DFT results

| crystal | space group | case | lab value | method | remark | result |
|---|---|---|---|---|---|---|
| BiSbTe3 | - | 2D slab | - | r²SCAN+D4 | - | theoretical energy band gap 1.02 eV |
| YBa2NbO6 | P4/mmm | - | YBa2NbO6 (Fm-3m): band gap 3.8 eV (powder, diffuse reflectance) | GGA-PBEsol | doubtful: the gap is so narrow that the bands may be crossed or inverted | theoretical energy band gap 0.12 eV |
| ScGeBi3Te7 | P3m1 | - | - | DFT-LDA | - | theoretical energy band gap 0.74 eV |
| cubic sodium bromide | Fm-3m, cubic | lattice parameters set to AgBr values | unstrained NaBr (NaCl structure, Fm-3m): band gap 7.5 eV (approximate value) | HSE | - | theoretical lowest direct bandgap 5.713 eV |
| cubic HgSb3 | Pm-3m, cubic | lattice parameters set to HgBi3 values | - | GGA-PBE | doubtful | ⟨v_F⟩ 5.091 10⁵ m/s |
| monoclinic Ga4SbP3As2 | Cm, monoclinic | - | - | HSE06@PBE | - | theoretical energy band gap 0.58 eV |
| trigonal ZnMg2O3 | P-3m1, trigonal | under biaxial strain of -0.75% in the (0001) plane | - | GGA-PBEsol | - | low-frequency dielectric constant 13.3 |
| B3NP2 | Imm2 | +3% biaxial strain in the (100) plane | - | GFN1-xTB (tight binding) | - | V/N 10.2 Å³ per atom |
| tetragonal SnFeBa2O6 | P4/mmm, tetragonal | uniaxially strained by -2.25% along [001] | - | GGA-PBEsol | - | maximum spin magnetic moment on a single atom 2.875 μB; strain energy E_s 5.238 meV per atom; applied uniaxial stress (σ > 0 for tension) -5.690 GPa |
| trigonal ZrHfCN | P3m1, trigonal | - | - | PET-MAD-S 1.6 (machine-learned potential) | - | E_form -1.43 eV atom⁻¹ |
| MgAl4ZrN6 | Cm | - | - | PET-OMAD-S (machine-learned potential) | - | E_form -1.41 eV atom⁻¹ |
| hexagonal SnSTe | P-6m2, hexagonal | - | - | GGA-PBE | - | density of states within about 0.2 eV of the Fermi energy 0.416 states/eV per atom |